Calculated properties

| formula | symmetry | case | measured | method | remark | result |
|---|---|---|---|---|---|---|
| MoVSi4 | C2/m | - | - | PET-OMat-S (machine-learned potential) | - | formation energy per atom -0.46 eV per atom |
| Hf2PtS6 | P-3m1 | - | - | MACE-MPA-0+D3(BJ) (machine-learned potential) | - | frequency of the lowest Γ-point optical mode (negative values denote imaginary frequencies) 18.47 1/cm |
| HgSc2Se4 | P-42m | on the lattice of HgGa2Se4 | - | DFT-PBEsol | without LO-TO splitting | highest-frequency Γ mode without LO–TO splitting 313 1/cm |
| Rh4Pt3Ir | R-3m | - | - | DFT-HSE06 | - | frequency of the lowest Γ-point optical mode (negative values denote imaginary frequencies) 108.2 1/cm |
| Ga3RuCaLi | R3m | - | - | r2SCAN+SOC | - | average volume per atom 17.5 A^3/atom |
| InCuS2 | R3m | - | InCuS2 (I-42d): Debye temperature = 264 K (bulk) | PET-OMAD-S (machine-learned potential) | - | Debye temperature derived from elastic moduli 254.0 K |
| Ti5Ir3 | P4/mmm | - | - | DFT-HSE06 | - | formation energy per atom -0.89 eV per atom |
| Y3Co2Ga | P4/mmm | -2.25% biaxial strain in the (001) plane, other dimensions held | - | DFT-PBEsol | doubtful | energy relative to the unstrained structure 12.25 meV per atom |
| ZnCo4Sc | F-43m | - | - | DFT-r2SCAN | - | DOS near EF (about ±0.2 eV) 0.978 states/eV per atom; degree of spin polarisation around EF -54.88 %; maximum local spin moment 1.739 μ_B |
| NiCu2Pt6Co3 | C2/m | - | - | HSE12 | - | average volume per atom 14.0 A^3/atom |
| RuAl | I41/amd | - | RuAl (Pm-3m): volume = 13.39 Å³/atom (diffraction) | DFT-r2SCAN | - | average volume per atom 13.7 A^3/atom |
| Zn6AuPdIr4 | I4/mmm | +2% uniaxial strain along [001] | - | DFT-HSE06 | - | DOS near EF (about ±0.4 eV) 0.283 states/eV per atom; energy relative to the unstrained structure 2.539 meV per atom; uniaxial stress (tension positive) 2.748 GPa |
| ordered Rb0.5Na0.5TaO3 | Fm-3m | - | - | MACE-MPA-0+D3(BJ) (machine-learned potential) | - | bulk modulus 188 GPa |
| CrAu2O2 | P-3m1 | -0.5% biaxial strain in the (0001) plane | - | r2SCAN+rVV10 | - | average volume per atom 12.8 A^3/atom |
| AlGa2CdBa | I-4m2 | - | - | PET-MAD-S 1.6 (machine-learned potential) | - | bulk modulus 50 GPa |
| Li2AlGaI8 | C2 | +1.5% uniaxial strain along [001], other dimensions held | - | DFT-r2SCAN | - | mean nearest-neighbour (NN) spacing 2.604 Å; shortest Li–X distance (X in the first shell) 2.796 Å; longest Li bond length in the first coordination shell 2.801 Å |
| AgLaSi | I4_1md | - | - | DFT-HSE06 | without LO-TO splitting | highest-frequency Γ mode without LO–TO splitting 291 1/cm |
| NiIrMnTa | Pmmm | - | - | DFT (LDA) | - | DOS near EF (about ±0.2 eV) 0.949 states/eV per atom; average vF 2.943 10⁵ m/s; degree of spin polarisation around EF 0.76 %; maximum local spin moment 2.065 μ_B |
| InY5N6 | P2/m | +2.4% biaxial strain in the (010) plane | - | DD-RSH-CAM | - | calculated band gap 1.69 eV |
| ordered Sn0.5Ge0.25Si0.25 | Pmm2 | - | - | rMS-RPBEl | - | DOS near EF (about ±0.2 eV) 0.043 states/eV per atom |
| PtSn2HfS8 | C2/m | - | - | SevenNet-0 (machine-learned potential) | - | average volume per atom 23.3 A^3/atom |
| Cs2PdO2 | Cmc21 | - | - | DFT (LDA) | doubtful: it includes the strain energy of another functional's geometry | formation energy per atom -1.21 eV per atom |
| ordered Sr0.5Ca0.5TiF5 | C2 | - | - | DFT-HSE06 | - | highest Γ-point phonon frequency of the simulation cell 588.3 1/cm; maximum local spin moment 0.761 μ_B; ΔE_mix vs. C2/c CaTiF5 and C2/c SrTiF5 1.796 meV per atom |
| Ta5Sc | Cmmm | - | - | HSE03+SOC | - | DOS near EF (about ±0.2 eV) 1.142 states/eV per atom |